Simulation summary

HSE06 predicts that Na4OBr2 [I4/mmm] has a theoretical E_g of 3.5 eV.
r2SCAN predicts that TmMn4Si2 [P42/mnm] (remark: 4f levels left out) has a theoretical E_g of 0.0 eV.
HSE06+D3 gives TiGeO3 [R-3] a theoretical E_g of 1.9 eV.
HSE06 predicts that cubic mercuric telluride [F-43m] has a theoretical E_g of 0.0 eV. In experiments on it, the band gap is 0.0 eV (zincblende, 298 K, zero-gap, direct).
r²SCAN+rVV10 predicts that In8BiAs7 [F-43m] has a theoretical E_g of 0.0 eV.
DD-r²SCANH with spin-orbit coupling gives KMgBi [P4/nmm] a theoretical E_g of 0.8 eV. Experimentally, it has a band gap of 0.02 eV (single crystal, 5.2 K, scanning tunnelling spectroscopy).
HSE06 predicts that ZnInAsS [R3m] has a theoretical E_g of 0.9 eV.
HSE06 predicts that BaPo (barium polonide) [Fm-3m] has a theoretical E_g of 2.1 eV.